r2SCAN meta-GGA gives otavite (cadmium carbonate) (#167) (remark: without LO-TO splitting) a highest zone-center phonon frequency of 1404 cm⁻¹. Measurements on it find a highest zone-centre phonon of 1393 cm⁻¹ (powder, Raman at ambient conditions).

HSE06@PBE gives Cd3S2Se (#156) a calculated smallest direct gap of 1.472 eV.

r2SCAN meta-GGA gives W3Ti2 (#69) (ε_biax = -0.75% in the (010) plane) a longest distance from W to its first shell of neighbours of 2.763 Å and a strain normal to the (010) plane of 0.667 %.

rigid-ion Morse (force field) predicts that Sn2CaSrO6 (#123) (remark: without LO-TO splitting) has a highest zone-center phonon frequency of 836 cm⁻¹.

DFT (PBEsol) gives NiFe (R-3m) (+1.5% biaxial strain in the (0001) plane) a volume of 11 Å³ per atom. Experimentally, unstrained NiFe (P4/mmm) has a volume of 11.49 Å³/atom (diffraction).

DFT (PBE) gives BaTiO3 (barium titanate) (#20) a volume of 14 Å³ per atom. As measured, BaTiO3 (R3m) has a volume of 12.85 Å³/atom (diffraction).

r2SCAN+D3(BJ) predicts that alpha-arsenic monosulfide (under +3.6% shear between [010] and [001]) has a mean distance to the nearest neighbour of 2.239 Å, a shortest distance from S to its first shell of neighbours of 2.236 Å and a longest distance from S to its first shell of neighbours of 2.255 Å.

PET-OMat-S (machine-learned potential) predicts that Lu2YLaO6 (#123) (at 1.5 gigapascals) has a volume of 15 Å³ per atom.